At the harmonic phonons (r²SCAN+U, with PBEsol+U's Born charges) level, monoclinic lithium cobalt molybdenum oxide (LiCo3MoO5) (C2/c) shows a lowest ω_opt(Γ) (r2SCAN+U, < 0 if imaginary) of 131 cm-1, a r2SCAN+U wavenumber of the highest optical mode at Γ excluding the non-analytical term of 596 cm-1, a min ωph(q) over cell-doubling q (r2SCAN+U, < 0 if imaginary) of 67 cm-1, a largest imaginary phonon frequency (r2SCAN+U, reported as negative, 0 if none) of 0 cm-1, a highest r2SCAN+U phonon frequency of 636 cm-1 and an average vibrational frequency from r2SCAN with a Hubbard U correction of 313 cm-1.
According to r²SCAN+rVV10, SbOCl (P21/m) has an atomic volume of 22 Å³ per atom. When SbOCl (P21/c) is measured, the volume is 22.66 Å³/atom (diffraction).
According to r2SCAN meta-GGA, cubic lead gallium fluoride (Pb2GaF7) (Fm-3m) (remark: without LO-TO splitting) has a highest optical phonon frequency at Γ of 608 cm-1.
According to r2SCAN meta-GGA, ScRh3B2 (R-3m) has a total magnetic moment per atom of 0.0 μ_B/atom.
At the r²SCAN+rVV10 level, cubic cesium lithium cerium chloride (Cs2LiCeCl6) (Fm-3m) shows a density of 3.52 g/cm³, an energy above the convex hull of competing phases of 7 meV atom⁻¹ and an E_coh of 4.03 eV atom⁻¹.
According to r2SCAN meta-GGA, orthorhombic RhPS (Pca2_1) (temperature: 300) has a κL along the highest-κ direction at 300 K (r2SCAN, BTE) of 41.06 W/m·K, a κ_lat along the lowest-conductivity axis (T = 300 K, BTE, r²SCAN) of 33.61 W/m·K, a κL anisotropy (max/min) at 300 K from the r²SCAN phonon BTE of 1.22, a direction-averaged phonon thermal conductivity of the isotopically pure crystal at 300 K from the Boltzmann transport equation with r2SCAN of 38.60 W/m·K, a mean relative phonon linewidth at 300 K (BTE, r2SCAN) of 0.2 % and an off-diagonal fraction κOD/κL at 300 K (BTE, r2SCAN) of 0.0 %.
According to anisotropic Eliashberg theory in r²SCAN, antiperovskite La3AlN has a r2SCAN superconducting critical temperature from the anisotropic Eliashberg equations of 0.2 K.
At the r²SCAN+rVV10 level, PdSbPo (P213) shows an atomic volume of 25 Å³ per atom.
According to r2SCAN meta-GGA, β-NiAl has a total magnetic moment per atom of 0.0 μ_B/atom.
At the r2SCAN meta-GGA level, orthorhombic In(SH)S (Pmn2_1) shows a density of 3.77 g/cm³, an energy above the convex hull of competing phases of 11 meV atom⁻¹ and an E_coh of 3.19 eV atom⁻¹.
At the r2SCAN meta-GGA level, ilmenite NaBiO3 (R-3) shows a static relative permittivity of 10.
At the r2SCAN meta-GGA level, tetragonal magnesium aluminum germanide (MgAlGe) (P4/nmm) shows a flat-surface solar absorptance of 33 %, a Q_LSP (−ε′/ε″) at 250 nm of 1.92, a reflectance (250 nm) of 77 %, a light transmittance τv of a layer of thickness 10 nm under daylight illumination of 29 %, a polarization-dependent reflectance difference (250 nm) of 2 points and a ratio of the second-largest to the largest principal plasma energy of 1.
According to r2SCAN meta-GGA, tetragonal NbGeAs (P4/nmm) has a r2SCAN plasma frequency of 2.62 eV, a r2SCAN square-wire resistivity ρ (w = 8 nm, T = 300 K) of 92.5 μΩ·cm, a r2SCAN electron-phonon resistivity at 77 K in the Ziman approximation of 8.52 μΩ·cm, a temperature coefficient of the phonon-limited resistivity at 300 K in r2SCAN of 0.37 % per K, an electron transport lifetime τtr at 300 K (Drude model, r2SCAN) of 11.4 fs and a ratio of the largest to the smallest principal resistivity calculated with r2SCAN of 1.38.
At the r2SCAN meta-GGA level, cubic rhenium silicide (ReSi7) (P-43m) shows an E_f of 0.4 eV atom⁻¹.
At the HSE06 hybrid DFT level, orthorhombic CuPtAsS2 (Cmc2_1) shows a calculated bandgap of 0.4 eV.
At the r2SCAN meta-GGA level, rhombohedral CsGeAs3O6 (R3) shows a largest principal effective mass of holes of 5.55 m0, a splitting between the top two valence bands at the VBM of 0.70 eV, a smallest splitting between the lowest and next conduction bands near the conduction band minimum of 0.00 eV, a minimum energy spacing between the highest and second-highest valence bands near the band edge of 0.60 eV, an energy of the lowest opposite-spin conduction state above the conduction band minimum of 0.00 eV and a depth of the highest opposite-spin valence state below the valence band maximum of 0.00 eV.
At the r²SCAN+rVV10 level, cubic cesium lead chloride (Cs2PbCl6) (Fm-3m) shows a calculated bandgap of 1.6 eV.
At the r2SCAN meta-GGA level, cubic rubidium sodium thallium fluoride (Rb2NaTlF6) (Fm-3m) shows a total magnetic moment per atom of 0.0 μ_B/atom.
According to r²SCAN+rVV10, tetragonal cesium silver fluoride (CsAgF4) (I4/mcm) has an E_f of -1.9 eV atom⁻¹.
According to HSE06 hybrid DFT, tetragonal magnesium cadmium manganese telluride (MgCd2MnTe4) (I-42m) has a calculated Eg^dir of 2.32 eV.
At the r²SCAN+D4 level, HfGeTe (P4/nmm) shows a Q_LSP (−ε′/ε″) at 633 nm of 0.00, a reflectance (633 nm) of 33 %, a flat-surface solar absorptance of 57 % and a luminous transmittance T_lum at a film thickness of 10 nm of 40 %.
According to DFT (PBEsol), trigonal strontium aluminum silicide (SrAlSi2) (P-3m1) has an intrinsic resistivity at 300 K of 52 μΩ·cm.
At the r2SCAN meta-GGA level, rhombohedral lanthanum aluminum carbide (La3AlC) (R3m) shows an E_f of -0.3 eV atom⁻¹.
According to r²SCAN+rVV10, monoclinic lead tin arsenide (PbSn2As3) (C2/m) has an E_f of 0.0 eV atom⁻¹.